Within rev-vdW-DF2, Mo5S2Se4Te4 in P3m1, trigonal is found to have a DOS within ~0.4 eV of EF of 0.534 states/eV per atom.
Within N12-SX, Ti2WCN2 in I4mm, tetragonal (under an applied pressure of 8 GPa) is found to have a calculated band gap Eg of 0.00 eV.
RuGa2 in Fddd, orthorhombic ((001) biaxial strain, ε = -0.5%) was studied in DFT-PBEsol, where its E_strain equals 0.825 meV per atom and its mean in-plane stress σ∥ (positive = tensile) equals -1.613 GPa.
Within DFT-PBEsol, In3AuAl3Ge2 in P-62m, hexagonal ((10-10) biaxial strain, ε = -1.2%) is found to have an E_strain of 1.358 meV per atom and a mean in-plane stress σ∥ (positive = tensile) of -0.857 GPa.
Measurements on unstrained Ti3Ga (P63/mmc) find a volume of 16.54 Å³/atom (diffraction). Within DFT-r2SCAN, Ti3Ga in I4/mmm (+2% biaxial strain in the (001) plane) is found to have an average volume per atom of 16.6 Å^3/atom.
Au2Ag3 in I4/mmm was studied in DFT-r2SCAN, where its average volume per atom equals 17.4 Å^3/atom.
FeSn4 in P4/mcc was studied in DFT-PBEsol, where its average volume per atom equals 22.0 Å^3/atom.
Within DFT-PBEsol, RuCo4Ni3 in Pmm2, orthorhombic is found to have a heat of formation of 0.07 eV atom⁻¹.